compound & symmetry & case & experiment & functional & remark & calculated lowest direct band-gap energy E_dir [eV] \\
\hline
orthorhombic tridymite (SiO2) & #20 & -3% uniaxial strain along [010] & unstrained SiO2 (P42/mnm): optical gap 8.75 eV (single crystal, 290 K, optical absorption threshold) & DFT-PBE & - & 5.567 \\
Cd2Zn3O5 & Imm2 & on the lattice of Mg2Zn3O5 & Cd0.4Zn0.6O (alloy, wurtzite, P63mc): optical gap 2.95 eV (direct, electrodeposited polycrystalline film, optical transmission) & AM05 & - & 0.222 \\
K2TaNbO6 & #160 & - & - & DFT-HSE06 & - & 3.601 \\
Pb2ZrTiO6 & #25 & at 5 GPa & - & HSEsol & - & 3.533 \\
rhombohedral MoS2 & - & - & - & TASK & - & 1.971 \\
AlN & - & 2D sheet, +1.6% uniaxial strain along a shortest lattice vector, other dimensions held & - & PBE0@PBE & - & 5.499 \\
Bi2S3 & - & sheet & - & LDA (VWN) & - & 1.405 \\
beta-Li3VO4 & - & +1.6% uniaxial strain along [010], other dimensions held & unstrained Li3VO4 (Pmn21): optical gap 3.87 eV (single crystal, UV-visible transmission edge) & DFT-PBEsol & - & 3.922 \\
CdZn3S2Te2 & #35 & -1% biaxial strain in the (010) plane & - & HSE06@PBE & - & 1.458 \\
Ga2AlPAs2 & #119 & - & - & PBEsol+D3(BJ) & - & 1.404 \\
ZnCdGa4O8 & #216 & -4.5% biaxial strain in the (001) plane, other dimensions held & - & HSE06@PBE & - & 4.141 \\
SiGe7 & #156 & - & - & DFT-r2SCAN & - & 0.208 \\
In2GaAlN4 & P3m1 & +1% biaxial strain in the (0001) plane, other dimensions held & - & MS2 & - & 0.494 \\
NbFeSb & F-43m & - & - & GW (G0W0@PBE) & - & 0.752 \\
hexagonal InGaO3 & P63/mmc & on the lattice of LuGaO3 & unstrained InGaO3 (β-Ga2O3 type, C2/m): band gap 3.3 eV (approximate) & RPBE & - & 1.868 \\
Ba3SrNb2O9 & #194 & -2.25% biaxial strain in the (0001) plane, other dimensions held & - & HSE06@PBE & - & 5.395 \\
cubic BaZrO3 & #221 & - & smallest direct gap 4.86 eV (cubic perovskite, UV-visible transmittance) & DFT-PBE & - & 3.394 \\
Cd2ZnF6 & #71 & at 12 GPa & - & DFT-PBEsol & - & 3.386 \\
Ag2CO3 & P21/m & - & - & rSCAN & - & 1.473 \\
Sc3InN4 & #11 & +1.5% uniaxial strain along [100] & - & PBE0 & - & 2.683 \\
Ga3AlN4 & #6 & - & Ga3AlN4 (alloy, P63mc): band gap 3.95 eV (film, 106 nm, 300 K, spectroscopic ellipsometry) & GW (G0W0@PBE) & - & 3.413 \\
AlBN2 & #156 & - & - & GW (G0W0@PBEsol) & - & 6.343 \\
KBiHf2O6 & #38 & - & - & SCAN & - & 4.255 \\
Ge2SSe & #166 & at 2 GPa & Ge2SSe (alloy, Pnma) at ambient pressure: smallest direct gap 1.38 eV (polarised absorption and photoreflectance) & GW (G0W0@PBE) & doubtful: the gap is so narrow that the bands may be crossed or inverted & 0.051 \\